Computed values

tetragonal LuCuSn$_2$ [No. 129]
functional: PET-OMAD-S (machine-learned potential)
bulk modulus: 69 GPa

Ag3ScGa2Se6 [I-4]
functional: r²SCAN
volume: 25.8 Å³ per atom

cubic CuNb [No. 221]
functional: r²SCAN
volume: 15.0 Å³ per atom

V5Ta [P-62m]
functional: HSE12s+SOC
calculated band gap: 0.00 eV

cubic sodium uranate(V) [No. 221]
functional: HSE06
net magnetic moment: 0.20 μB per atom

orthorhombic Mg$_3$Au$_2$Zn [No. 65]
functional: PBEsol
formation energy: -0.44 eV per atom

trigonal IrAgCu$_2$Al$_4$ [No. 156]
functional: HSE06
calculated band gap: 0.00 eV

tetragonal SrMg$_2$Cu$_2$ [No. 139]
functional: r²SCAN
volume: 22.0 Å³ per atom

triclinic CaMgMo$_2$N$_6$ [No. 1]
functional: r²SCAN
hole mass (harmonic mean over directions): 1.161 m_e

HfVSnS6 [P3m1], spins alternating (10-10) planes
functional: r²SCAN+D3(BJ)
remark: doubtful: it includes the strain energy of another functional's geometry
energy relative to the ferromagnetic start: 63.97 meV per V atom

rhombohedral Co$_5$PdNi$_2$ [No. 160]
functional: SevenNet-l3i5 (machine-learned potential)
lowest optical phonon at the zone centre (negative if imaginary): 44.72 cm⁻¹

hexagonal NaGaAsH [No. 186]
functional: LDA (VWN)
calculated band gap: 1.04 eV

orthorhombic V$_2$SSe$_3$ [No. 31]
functional: r²SCAN+rVV10
longest distance from Se to its first shell of neighbours: 2.580 Å

orthorhombic Ag$_2$In$_2$GaSn$_3$ [No. 21], (100)-plane biaxial strain: +2%, cell clamped out of plane
functional: HSE06
remark: doubtful: it relaxed to a cell whose proportions differ from the given one's by over 8%
calculated band gap: 0.00 eV

orthorhombic K$_2$PdSe$_2$ [No. 71]
functional: PBEsol
volume: 26.5 Å³ per atom

tetragonal VMnIr$_2$ [No. 123]
functional: v2-sregTM
remark: doubtful
net magnetic moment: 0.40 μB per atom

orthorhombic iridium monosilicide [No. 59]
functional: PBEsol
volume: 13.5 Å³ per atom
measured: IrSi (Pnma): volume 13.99 Å³/atom (diffraction)

orthorhombic Ti$_5$W$_3$CN$_3$ [No. 44], under 8 GPa pressure
functional: r²SCAN
longest distance from N to its first shell of neighbours: 2.123 Å
change in volume: -2.885 %

Ca2VO4 [I4/mmm], on the lattice of Sr2VO4
functional: r²SCAN
net magnetic moment: 0.14 μB per atom

monoclinic W$_2$HfS$_5$Te [No. 8]
functional: vdW-DF2
volume: 23.6 Å³ per atom

AgSn2Se3 [C2/m], Immm order
functional: PBEsol
volume: 23.6 Å³ per atom

tetragonal BaMn$_2$Ge$_2$ [No. 139], alternating spin-up and spin-down (110) planes
functional: rVV10
density of states within about 0.4 eV of the Fermi level: 1.075 states/eV per atom
largest spin moment on one atom: 2.401 μB
measured: BaMn2Ge2 (I4/mmm): ordered moment 3.6 μB (for Mn, 2 K, neutron diffraction)

rhombohedral tungsten hexachloride [No. 148], +2.25% [1$\bar{1}$00]/[11$\bar{2}$0] shear strain
functional: rev-vdW-DF2
remark: doubtful
hole mass (harmonic mean over directions): 1.265 m_e

tetragonal Ti$_4$VIn$_3$ [No. 139], [100] axis strained uniaxially by +1%
functional: PBEsol
density of states within about 0.2 eV of the Fermi level: 0.625 states/eV per atom
energy relative to the unstrained cell: 0.537 meV/atom
uniaxial stress, positive in tension: 0.968 GPa